DFT results

[DFT (r2SCAN)] Cu2WO5 (copper tungsten oxide) in C2/m: lattice constant a = 9.504 Å, lattice constant b = 6.578 Å, lattice constant c = 8.138 Å, density = 5.975 g/cm³, mean distance to the nearest neighbour = 1.840 Å, β of the conventional cell = 121.3 °
[DFT (r2SCAN)] SrGa2As2 (strontium gallium arsenide) in P6_3/mmc: formation energy = -0.78 eV/atom
[MACE-MPA-0 (machine-learned potential)] Sc3Ag2Cu intermetallic in P-3m1: lowest optical phonon at the zone centre (negative if imaginary) = 53.74 cm⁻¹
[SCAN+rVV10] As4 Ga2 In3 Sb1 in Cm: volume = 26.8 Å³/atom
[DFT (LDA)] As2 Ba1 O8 Ti1 in C2/m: formation energy = -2.41 eV/atom
[DFT (r2SCAN)] Mn (manganese) in P6_3/mmc: volume = 10.4 Å³/atom [experiment: Mn (I-43m): volume 12.20 Å³/atom (diffraction)]
[r²SCAN+rVV10] VWMoSe6 (vanadium tungsten molybdenum selenide) in P3m1, in the unit cell of NbWMoSe6: mean distance to the nearest neighbour = 2.526 Å, mean distance from the V site to its 6 nearest neighbours = 2.498 Å
[PET-OMAD-S (machine-learned potential)] Sn4Ge4SeSTe6 in Pm, +2% biaxial strain in the (001) plane: energy relative to the unstrained cell = 0.621 meV/atom, mean in-plane stress, positive in tension = 0.411 GPa
[G0W0+BSE] Br1 Cl5 K2 Te1 in I4mm: binding energy of the lowest direct exciton = 0.743 eV, energy of the lowest bright exciton = 3.542 eV, refractive index at 589 nm with excitons = 1.994
[SG4] Ta4Nb7 intermetallic in P-1, P = 12 GPa: density of states within about 0.4 eV of the Fermi level = 1.351 states/eV per atom
[DFT (r2SCAN)] UAsTe in P4/nmm, +4.5% biaxial strain in the (001) plane, other dimensions held (remark: doubtful): lowest optical phonon at the zone centre (negative if imaginary) = 42.50 cm⁻¹
[DFT (PBEsol)] RhLiZnGa intermetallic in Pm, uniaxial strain ε = +1.5% along [001]: volume = 13.7 Å³/atom